DFT results

Calculations on ScAu2 (space group I4/mmm, no. 139) with PET-OMat-S (machine-learned potential) yield a cell volume per atom of 18.7 Å³/atom.

Calculations on MgLa2TiO6 (space group P21/c) (+3% biaxial strain in the (001) plane, other dimensions held) with DFT (PBE) yield a calculated Eg of 3.05 eV.

With PW91, we obtain for Co (space group Fm-3m) an electronic DOS in a window of about ±0.2 eV centered on the Fermi energy of 1.189 states/eV per atom, a Fermi-surface average of vF of 3.694 10⁵ m/s, a DOS spin polarization near EF of -73.74 % and a largest atomic spin magnetic moment of 1.716 μ_B. In the lab, Co (cubic close-packed (fcc), nanocrystalline, Fm-3m) shows an ordered moment of 1.8 μB (film, 21.6 nm, for Co, 300 K, SQUID magnetometry).

With DFT (PBE), we obtain for Sr2HfNbO6 (space group I4/m, no. 87) a cell volume per atom of 13.7 Å³/atom.

Calculations on Na2KS3 (space group Amm2) (+0.75% uniaxial strain along [100]) with DFT (PBE) yield a me* of 0.51 m_e.

Calculations on BN (space group P63/mmc, no. 194) (+0.5% biaxial strain in the (0001) plane) with DFT (LDA) yield a calculated Eg of 3.30 eV. Measurements on unstrained BN (hexagonal, P63/mmc) find a band gap of 6.4 eV (approximate).

Calculations on Mg2SeTe (space group R3m, no. 160) with DFT (PBEsol) (remark: without LO-TO splitting) yield a highest Γ-point phonon frequency of 297 cm-1.

Calculations on HfZrCN (space group P4/mmm) (at 4.5 GPa) with DFT (PBEsol) yield a lowest zone-center optical phonon frequency (negative if imaginary) of 191.1 cm-1.